First-principles data

Crystal, Space group, System, Method, Remark, Result, experiment
Pd3Zn, "Pm-3m, cubic", -0.75% (001) biaxial strain, WC, without LO-TO splitting, maximum zone-center phonon frequency (no LO-TO splitting) 231 1/cm, -
TiB, "P21/m, monoclinic", -, optB86b-vdW, -, density of states N(E) averaged over approximately E_F ± 0.4 eV 0.588 states/eV per atom, -
AuIn2, Fm-3m, "+1% biaxial strain in the (110) plane, other dimensions held", r2SCAN, -, calculated energy gap 0.00 eV, "unstrained AuIn2 (Fm-3m): band gap 0 eV (a metal, no gap)"
CuAuSn, "R-3m, rhombohedral", -, HSE06, -, density of states N(E) averaged over approximately E_F ± 0.2 eV 0.280 states/eV per atom, -
KNbSe2, "P63/mmc, hexagonal", -, PET-OMat-S+D3(BJ) (machine-learned potential), -, mean atomic volume 22.4 Å³/atom, volume 22.34 Å³/atom (diffraction)
KRbLaYTe4, "P2/m, monoclinic", +1.6% (001) biaxial strain, HSE06, -, calculated energy gap 2.24 eV, -
Li2InO2F, "P-3m1, trigonal", -, r2SCAN, doubtful, hole conductivity effective mass (directional harmonic mean) 1.306 m_0, -
ZrTi2CdIn2, "I4/mmm, tetragonal", -, HSE06, -, formation energy -0.18 eV per atom, -
ordered Cd0.2Hg0.4Zn0.4Te, "I-4m2, tetragonal", -, PBEsol, doubtful: the gap is so narrow that the bands may be inverted, electron effective mass 0.02 m_0, -
TaP, "I41md, tetragonal", uniaxial [110] strain of -0.8%, SG4, -, strain energy 1.398 meV atom⁻¹; uniaxial stress (tension positive) -3.487 GPa, -
Hf3Ta3Sn2, "R32, rhombohedral", -, mBEEF, -, formation energy -0.14 eV per atom, -
MnIr2Ga, P4/mmm, -, HSE06, -, wavenumber of the lowest-lying optical phonon at the Brillouin zone centre (negative if imaginary) 98.10 1/cm, -